At the r²SCAN+D3(BJ) level, C8H2F4Se4 in C2/m (at 4.5 GPa) shows a volume of 14 Å³ per atom. According to PET-MAD-S 1.6 (machine-learned potential), CsCl-type strontium monotelluride (at 1 GPa) has a volume of 33 Å³ per atom. At the DFT (PBEsol) level, ThTlLiSe3 in Cmcm shows a volume of 27 Å³ per atom. At the optB88-vdW level, BaCu2O2 in I41/amd (+2% biaxial strain in the (001) plane) shows a volume of 17 Å³ per atom. Experiment gives unstrained BaCu2O2 (I41/amd) a volume of 16.48 Å³/atom (diffraction). At the r2SCAN meta-GGA level, NiFe2Se4 in C2/m (-2.25% biaxial strain in the (001) plane) (remark: doubtful) shows a volume of 17 Å³ per atom. At the MACE-MPA-0 (machine-learned potential) level, La2NiPdZn in Imm2 shows a volume of 22 Å³ per atom. At the PET-MAD-S 1.6 (machine-learned potential) level, Pb2HgSnTeSe3 in Pm (at 6 GPa) shows a volume of 26 Å³ per atom. At the PET-OMat-S (machine-learned potential) level, CuGeSiP3 in Cm (-0.75% biaxial strain in the (100) plane) shows a volume of 19 Å³ per atom. At the MACE-MPA-0+D3(BJ) (machine-learned potential) level, BiSbOS2 in P4/nmm shows a volume of 21 Å³ per atom. According to HSE06 hybrid DFT, Zr2Au4Mg3 in P-3m1 has a volume of 19 Å³ per atom. At the HSE06+D3 level, C13H9BrN2O2Te in P21/c shows a volume of 11 Å³ per atom. According to r2SCAN meta-GGA, InGa3N3As in R3m has a volume of 15 Å³ per atom.